Crystal  Symmetry  System  Method  Remark  Result  observed
SrPt2AuB  P4mm  -  r2SCAN  -  bulk modulus 140 GPa  -
MgAl4  P-3m1  spin-orbit: if heavy  r2SCAN  -  logarithmic mean energy of the phonons that couple in r2SCAN, with any correction for spin-orbit coupling 22.7 meV; London penetration depth without defects in r2SCAN, with any correction for spin-orbit coupling 24 nm; coherence length without defects in r2SCAN, with any correction for spin-orbit coupling 1578 nm; product of λ and the phonons' mean square energy in r2SCAN, with any correction for spin-orbit coupling 314 meV²  -
Ti3Mo intermetallic  Immm  -  r2SCAN  -  shear modulus 53 GPa; Young's modulus 141 GPa  -
barium iron nitride (BaFe2N2)  C2/c  temperature: 300  Boltzmann equation in PET-OMat, on a structure that the potential relaxed and DFT didn't  -  share of the lattice thermal conductivity that is tunnelling between modes at 300 K by the Boltzmann equation in a learned potential 5.33 %; share of the heat-carrying phonons' scattering that is by four-phonon collisions at 300 K by the Boltzmann equation in a learned potential 10.1 %; free path beyond which half of the heat is carried at 300 K by the Boltzmann equation in a learned potential 13.3 nm; lattice thermal conductivity along a at 300 K by the Boltzmann equation in a learned potential 3.43 W/(m K); lattice thermal conductivity along b at 300 K by the Boltzmann equation in a learned potential 3.29 W/(m K); lattice thermal conductivity along c at 300 K by the Boltzmann equation in a learned potential 2.81 W/(m K)  -
aluminum iridium oxide (AlIrO3)  P63/mmc  -  HSE06  -  net moment 0.00 μB/atom  -
Te8S  C2  temperature: 300  r2SCAN+rVV10  -  lattice thermal conductivity along c at 300 K by the Boltzmann equation in r2SCAN 1.50 W/(m K)  -
cobalt manganese nitride (CoMn5N4)  P4/mmm  -  r2SCAN  -  energy of formation -0.49 eV/atom  -
Hf3OS5  Cm  -  TASK  -  computed excess of the least direct gap over the band gap in TASK 0.15 eV  -
IrO2  Pa-3  -  r2SCAN  -  bulk modulus 321 GPa  -
lanthanum magnesium oxide (La2MgO4)  Cmce  -  PBE0  -  electronic permittivity 4.15; lowest optical vibration at Γ 52 cm⁻¹; highest vibration at Γ, with the longitudinal shift 704 cm⁻¹; mean frequency of the polar vibrations 107 cm⁻¹  -
Ba4RuO6  R-3c  -  r2SCAN  -  largest atomic moment 1.17 μB; magnetisation 0.00 T; lead of parallel spins over the best other order -3 meV per magnetic atom  -
bismuth scandium oxide (BiScO4)  P2/c  (101) face  r2SCAN  -  surface energy 1.06 J/m2  -
(NH4)2K10LiZn6RhF28  P1  -  r2SCAN+rVV10  -  bulk modulus 59 GPa  -
LiBaC12  P6/mmm  spin-orbit: if heavy  linear response in r2SCAN  -  electron-phonon coupling λ 0.39  -
LaAg8Zn4 intermetallic  I4/mmm  -  r2SCAN  -  highest vibration at Γ, without the longitudinal shift 218 cm⁻¹; lowest optical vibration 57 cm⁻¹; frequency of La in step with its own copies 94 cm⁻¹  -
hafnium tungsten oxide (HfW2O8)  C2/c  -  r2SCAN+rVV10  -  volume 12.6 Å³/atom  -
Ca2Cu3Zn8Al6 intermetallic  Cmcm  (001) face  r2SCAN  -  surface energy 1.10 J/m2  -
YMgAlB6  Pmma  -  r2SCAN  -  density 3.81 g/cm³; energy above competing phases -4 meV/atom; cohesive energy 5.61 eV/atom; states at Fermi level 0.11 per eV per atom  -
magnesium tantalum niobium oxide (Mg3Ta3Nb3O11)  P3m1  -  HSE06  -  computed least direct gap 1.67 eV  -
CmTiO3  Pnma  -  r2SCAN  -  shear modulus 74 GPa; Young's modulus 197 GPa  -
LiSc2Cu intermetallic  F-43m  -  r2SCAN  -  bulk modulus 55 GPa  -
magnesium zinc oxide (Mg2ZnO3)  Immm  temperature: 300  r2SCAN  -  lattice thermal conductivity along c at 300 K by the Boltzmann equation in r2SCAN 16.36 W/(m K)  -
GeSi2  R-3  -  HSE06+D3  -  computed least direct gap 1.58 eV; density 3.60 g/cm³; energy above competing phases 206 meV/atom  -
ScNb2MoC3H  P3m1  -  r2SCAN  -  volume 11.1 Å³/atom  -
hafnium oxide (HfO2)  C2/m  -  r2SCAN  without LO-TO splitting  top optical phonon 794 cm-1  HfO2 (P21/c): highest zone-centre phonon 773 cm⁻¹ (Raman scattering)
Tl5SrTiVS8(101) surface  P21  -  r2SCAN+rVV10  -  surface energy 0.27 J/m2  -
calcium palladium vanadium oxide (Ca2PdV2O8)  C2/m  -  r2SCAN+rVV10  -  net moment 0.00 μB/atom  -
Ti2OH  R-3m  -  a learned potential, at 300 K with vibrations, on a structure that the potential relaxed and DFT didn't  -  volume at 300 K with vibrations by a learned potential 9.34 Å³ per atom  -
indium telluride (InTe)  R3m  (01-18) face  r2SCAN+rVV10  may be polar  surface energy 0.44 J/m2  -
gallium vanadium oxide (GaVO4)  P3121  -  r2SCAN  -  shear modulus 15 GPa; Young's modulus 34 GPa  -
LiZr3TaN6  C2  (10-1) surface  PBEsol  -  surface energy 1.19 J/m2  -
barium manganese oxide (Ba3Mn7O10)  Pmmm  -  r2SCAN+U  -  computed band gap 1.49 eV  -